Calculated properties

| compound | symmetry | theory | heat of formation [eV per atom] | observed |
|---|---|---|---|---|
| NiCuAu$_{6}$In | P1 | r2SCAN | -0.02 | - |
| rubidium tetrachloroaurate | C2/c | r2SCAN+rVV10 | -1.18 | formation enthalpy = -614 kJ/mol (isoperibol solution calorimetry) |